First-principles data

| crystal | space group | case | functional | theoretical band gap [eV] | observed |
|---|---|---|---|---|---|
| SnGe3Se8 | C2 | - | PBEsol | 1.3 | - |
| orthorhombic SiS2 | Ibam | +1.5% uniaxial strain along [100] | DD-RSH-CAM | 5.2 | - |
| In2AuBaGe | I4mm | on the lattice of BaAuAl2Ge | HSE06 | 0.0 | - |
| Ga3Ru2Y | P6/mmm | - | r2SCAN | 0.0 | - |
| Ruddlesden-Popper Sr2TiO4 | I4/mmm | +1.5% shear strain between [100] and [001] | HISS | 4.3 | unstrained Sr2TiO4 (Ruddlesden-Popper n=1 layered perovskite, tetragonal, I4/mmm): band gap 3.33 eV (powder, UV-Vis diffuse reflectance) |
| GaBaCsCl6 | P312 | - | PBEsol+D3(BJ) | 3.5 | - |
| InAuAgCa | F-43m | - | HSE06 | 0.0 | - |
| HOF | P212121 | - | DD-r2SCANH | 11.1 | - |
| TaAlO4 | F-43m | - | QSGW | 8.9 | - |
| CuNiRh | P4mm | - | vdW-DF-cx | 0.0 | - |
| AlIrHfMg | F-43m | - | mBEEF | 1.1 | - |
| Ga2NP | R3m | -2% uniaxial strain along [1-100] | HSE06 | 0.0 | - |
| HfZnN2 | I-42d | +2.4% biaxial strain in the (001) plane | HSEsol | 3.2 | - |
| Ta2Hf2CN3 | P3m1 | on the lattice of Hf2Zr2CN3 | PBEsol | 0.0 | - |
| HCl | Cmc21 | at 1 GPa | TASK | 7.8 | - |
| RuNiSrGe2 | I-4m2 | -1.5% biaxial strain in the (001) plane | r2SCAN | 0.0 | - |